Computed values

PtPbBiO6 (P312, trigonal); SevenNet-0 (machine-learned potential); average volume per atom 15.2 Å^3/atom
Ca2BiCl (R-3m, rhombohedral); DFT-PBEsol; average volume per atom 29.7 Å^3/atom
Rb2AuBr3Cl (Amm2, orthorhombic); r2SCAN+rVV10; average volume per atom 34.8 Å^3/atom
MnFe2Al3 (Cmmm, orthorhombic); hybrid DFT (HSE06); average volume per atom 13.9 Å^3/atom
Cu3Au2Sn (C2/m); DFT (r2SCAN); average volume per atom 15.6 Å^3/atom
LaScO3 (P6_3/mmc, hexagonal); SevenNet-0+D3(BJ) (machine-learned potential); average volume per atom 15.1 Å^3/atom [observed: LaScO3 (Pnma): volume = 13.31 Å³/atom (diffraction)]
Sn2Si3 (Imm2); DFT-PBEsol; average volume per atom 25.3 Å^3/atom
MgGePAs (R3m, rhombohedral); PET-OMat-S (machine-learned potential); average volume per atom 24.7 Å^3/atom
zinc-blende GaN (F-43m), +1.2% biaxial strain in the (110) plane; GFN1-xTB (tight binding); average volume per atom 13.1 Å^3/atom [observed: unstrained GaN (P63mc): volume = 11.52 Å³/atom (diffraction)]
Ge4Sn3C (Pm, monoclinic); DFT (r2SCAN); average volume per atom 23.9 Å^3/atom
CaTlSbBr2Cl4 (C2, monoclinic); DFT-PBEsol; average volume per atom 33.0 Å^3/atom
FeC2N2S2 (C2/m, monoclinic); r2SCAN+rVV10 (remark: not the ground state); average volume per atom 16.4 Å^3/atom [observed: volume = 16.92 Å³/atom (10 K, diffraction)]
Sr3Sc2O5S (P4/mmm, tetragonal); r2SCAN+D3(BJ); average volume per atom 16.0 Å^3/atom
Ti5Al2 (C2/m, monoclinic), at 6 GPa; EAM (force field); average volume per atom 16.8 Å^3/atom
Ru2Al3 (I4/mmm, tetragonal), -4.5% biaxial strain in the (110) plane; hybrid DFT (HSE06); average volume per atom 12.6 Å^3/atom
BaTaP2 (R-3m); r2SCAN+SOC; average volume per atom 22.4 Å^3/atom